TiHfPb2O6 (space group P4mm) by DFT (PBEsol) → hole mass (harmonic mean over directions) 0.524 m_e, shear modulus (Hill average) 49.44 GPa, Young's modulus (Hill average) 130.9 GPa, energy relative to the Amm2 structure -10.60 meV/atom
L11 NiCu (space group R-3m), +3% uniaxial strain along [0001] by DFT (PBEsol) → mean Fermi velocity 3.580 10⁵ m/s, largest spin moment on one atom 0.145 μB, energy relative to the unstrained cell 8.350 meV/atom, uniaxial stress, positive in tension 8.381 GPa
4H-ZnS, +1.5% biaxial strain in the (0001) plane, other dimensions held by DFT (PBEsol) → hole mass (harmonic mean over directions) 0.386 m_e, energy relative to the unstrained cell 4.496 meV/atom, mean in-plane stress, positive in tension 2.651 GPa [experiment: unstrained ZnS (phase not stated): hole mass = 0.58 m_e]
AlB2N3 (space group Cm), +2.4% biaxial strain in the (001) plane by GW (G0W0@PBE) → computed band gap 4.3 eV
Hf2BiKO6 (space group Amm2) by HSE06@PBE → computed band gap 5.2 eV
Pb5C3Ge2 (space group P3m1) by SCAN (remark: doubtful: it includes the strain energy of another functional's geometry) → formation energy 1.1 eV/atom
Fe3Si (space group Pm-3m) by r2SCAN meta-GGA → density of states within about 0.2 eV of the Fermi level 0.486 states/eV per atom, mean Fermi velocity 4.743 10⁵ m/s, spin polarisation near the Fermi level -1.15 %, largest spin moment on one atom 2.605 μB [experiment: Fe3Si (DO3 ordered, Fm-3m): ordered moment = 1.35 μB (for Fe, polarized neutron diffraction)]
VTaC2 (space group P63mc), at 5 GPa by DFT (PBEsol) → density of states within about 0.2 eV of the Fermi level 0.593 states/eV per atom
AlGaSb2 (space group P-4m2) by PET-OMAD-S (machine-learned potential) → volume 29 Å³/atom
InFe2 (space group Cmmm) by DFT (PBE) (remark: not the ground state) → computed band gap 0.0 eV
GaInSc2Se6 (space group P-6m2) by MACE-MPA-0+D3(BJ) (machine-learned potential) → formation energy -1.0 eV/atom
PdNi2ZnSb4 (space group P2/m) by MACE-MPA-0 (machine-learned potential) → volume 20 Å³/atom